| crystal | space group | system | method | result | lab value |
|---|---|---|---|---|---|
| rhombohedral WTiCN | R3m | - | GGA-PBE | cell parameter a 3.055 angstrom; c 15.11 angstrom; density 10.51 g/cc; mean nearest-neighbor separation 2.136 angstrom | - |
| Ti₃C₂ MXene | P6₃/mmc | pressure: 2 GPa | GGA-PBEsol | cell parameter a 3.030 angstrom; c 14.90 angstrom; density 4.701 g/cc; mean nearest-neighbor separation 2.070 angstrom; shortest C–neighbor distance in the first coordination shell 2.046 angstrom; longest center-to-vertex distance in the C coordination polyhedron 2.167 angstrom | - |
| orthorhombic perovskite PbBaO₃ | - | +1% uniaxial deformation along [100] | r²SCAN | cell parameter a 6.113 angstrom; b 8.530 angstrom; c 6.110 angstrom; density 8.183 g/cc; mean nearest-neighbor separation 2.278 angstrom; shortest Pb–neighbor distance in the first coordination shell 2.171 angstrom | PbBaO3 (orthorhombic distorted perovskite, Imma): a = 6.02, b = 6.063, c = 8.501 Å (ceramic, 300 K, Ibmm setting, X-ray powder diffraction, on the paper's own axes); unstrained PbBaO3 (perovskite type): density 8.352 g/cm³ (X-ray cell volume) |
| VSe₂ | - | freestanding sheet | GGA-PBE | cell parameter a 3.351 angstrom; mean nearest-neighbor separation 2.497 angstrom; out-of-plane distance between the outermost atoms 3.158 angstrom; shortest V–neighbor distance in the first coordination shell 2.497 angstrom; longest center-to-vertex distance in the V coordination polyhedron 2.497 angstrom | - |
| Fe2SSe | P21/m | - | GGA-PBE | cell parameter a 6.043 angstrom; b 3.290 angstrom; c 6.570 angstrom; density 6.019 g/cc; mean nearest-neighbor separation 2.328 angstrom; conventional unit cell angle β 109.8 degrees | - |
| rhombohedral InLiCs₂Cl₆ | R3̄m | - | r²SCAN | cell parameter a 7.336 angstrom; c 36.29 angstrom; density 3.536 g/cc; mean nearest-neighbor separation 2.762 angstrom; shortest In–neighbor distance in the first coordination shell 2.525 angstrom; longest center-to-vertex distance in the In coordination polyhedron 2.533 angstrom | a = 7.318, c = 36.24 Å (diffraction) |
| tetragonal BiLa₂O₂ | I4/mmm | - | GGA-PBEsol | cell parameter a 4.030 angstrom; c 14.06 angstrom; density 7.546 g/cc; mean nearest-neighbor separation 2.613 angstrom | a = 4.084 Å (powder) |
| tetragonal TaAs | I4₁md | - | GGA-PBEsol | cell parameter a 3.432 angstrom; c 11.60 angstrom; density 12.44 g/cc; mean nearest-neighbor separation 2.597 angstrom | a = 3.435, c = 11.641 Å (body-centred tetragonal NbAs type, literature crystal structure determination) |
| rock-salt CaS | Fm3̄m | - | r²SCAN | cell parameter a 5.704 angstrom; density 2.582 g/cc; mean nearest-neighbor separation 2.852 angstrom; shortest Ca–neighbor distance in the first coordination shell 2.852 angstrom; longest center-to-vertex distance in the Ca coordination polyhedron 2.852 angstrom | a = 5.695 Å (powder, 298 K), density 2.59 g/cm³ (oldhamite, calculated from X-ray cell) |
| hexagonal Ni₃Mn₃SbP₂ | P6̄ | (0001) in-plane biaxial strain of +1.2% | GGA-PBE | cell parameter a 6.197 angstrom; c 3.473 angstrom; density 7.541 g/cc; mean nearest-neighbor separation 2.360 angstrom; shortest Sb–neighbor distance in the first coordination shell 2.448 angstrom; longest center-to-vertex distance in the Sb coordination polyhedron 2.755 angstrom | - |
| rhombohedral ZrIn₂PbO₆ | R32 | pressure: 1.5 GPa | r²SCAN | cell parameter a 5.781 angstrom; c 13.92 angstrom; density 7.714 g/cc; mean nearest-neighbor separation 2.087 angstrom; shortest Pb–neighbor distance in the first coordination shell 2.372 angstrom; longest center-to-vertex distance in the Pb coordination polyhedron 2.372 angstrom | - |
| KCuMoN2 | P-4m2 | - | GGA-PBE | cell parameter a 3.659 angstrom; c 6.262 angstrom; density 4.487 g/cc; mean nearest-neighbor separation 2.214 angstrom; shortest Cu–neighbor distance in the first coordination shell 2.051 angstrom; longest center-to-vertex distance in the Cu coordination polyhedron 2.051 angstrom | - |
| monoclinic ordered Sn₀.₁Si₀.₄Ge₀.₅ | Cm | +0.75% uniaxial deformation along [010] | GGA-PBEsol | cell parameter a 13.21 angstrom; b 4.025 angstrom; c 9.765 angstrom; density 4.368 g/cc; mean nearest-neighbor separation 2.416 angstrom; shortest Sn–neighbor distance in the first coordination shell 2.583 angstrom | - |
| tetragonal TaTiO₄ | P4̄m2 | pressure: 4.5 GPa | GGA-PBEsol | cell parameter a 3.441 angstrom; c 4.984 angstrom; density 8.238 g/cc; mean nearest-neighbor separation 1.975 angstrom; mean distance between the titanium site and the 8 closest atoms 2.146 angstrom | - |
| hexagonal ScBe₂N₂Cl | P6̄m2 | - | GGA-PBE | cell parameter a 3.002 angstrom; c 8.191 angstrom; density 3.284 g/cc; mean nearest-neighbor separation 1.947 angstrom | - |
| monoclinic SnAu₂S₃ | Cc | - | GGA-PBE | cell parameter a 7.768 angstrom; b 15.69 angstrom; c 6.510 angstrom; density 5.099 g/cc; mean nearest-neighbor separation 2.351 angstrom; conventional unit cell angle β 91.30 degrees | - |
| tetragonal FeLiCs₄Br₈ | P4/mmm | (001) in-plane biaxial strain of +1.5% | GGA-PBEsol | cell parameter a 8.092 angstrom; c 9.263 angstrom; density 3.377 g/cc; mean nearest-neighbor separation 2.786 angstrom; shortest Fe–neighbor distance in the first coordination shell 2.342 angstrom; longest center-to-vertex distance in the Fe coordination polyhedron 2.342 angstrom | - |
| monoclinic NiPdCo₂Ge₄ | Pm | - | GGA-PBEsol | cell parameter a 5.328 angstrom; b 3.403 angstrom; c 5.998 angstrom; density 8.758 g/cc; mean nearest-neighbor separation 2.345 angstrom; conventional unit cell angle β 90.49 degrees | - |
| orthorhombic Al₈Cu₆IrRu | Cmmm | -0.5% uniaxial deformation along [100] | GGA-PBE | cell parameter a 5.981 angstrom; b 23.12 angstrom; c 3.112 angstrom; density 6.872 g/cc; mean nearest-neighbor separation 2.579 angstrom; shortest Cu–neighbor distance in the first coordination shell 2.572 angstrom | - |
| tetragonal SrHCl | P4/nmm | - | GGA-PBE | cell parameter a 4.124 angstrom; c 7.024 angstrom; density 3.449 g/cc; mean nearest-neighbor separation 2.698 angstrom | a = 4.105 Å (powder, Guinier X-ray diffraction), density 3.48 g/cm³ (PbClF type, 298 K) |
| cubic ZrZnK₂O₄ | F4̄3m | pressure: 1.5 GPa | GGA-PBE | cell parameter a 8.883 angstrom; density 2.831 g/cc; mean nearest-neighbor separation 2.356 angstrom; shortest O–neighbor distance in the first coordination shell 1.909 angstrom; longest center-to-vertex distance in the O coordination polyhedron 1.938 angstrom; volumetric strain -2.311 % | - |
| orthorhombic MoW₂TaP₄ | Pmm2 | +2% uniaxial deformation along [100] | GGA-PBE | cell parameter a 3.325 angstrom; b 6.438 angstrom; c 5.631 angstrom; density 10.59 g/cc; mean nearest-neighbor separation 2.474 angstrom; shortest W–neighbor distance in the first coordination shell 2.479 angstrom | - |
| hexagonal Na₃As | P6₃/mmc | - | GGA-PBEsol | cell parameter a 5.043 angstrom; c 8.980 angstrom; density 2.417 g/cc; mean nearest-neighbor separation 2.938 angstrom | a = 5.09, c = 8.98 Å (Na3As type), density 2.36 g/cm³ |
| monoclinic MoTa₂C₃ | C2/m | - | r²SCAN | cell parameter a 13.67 angstrom; b 3.141 angstrom; c 6.263 angstrom; density 12.52 g/cc; mean nearest-neighbor separation 2.198 angstrom; conventional unit cell angle β 103.0 degrees | - |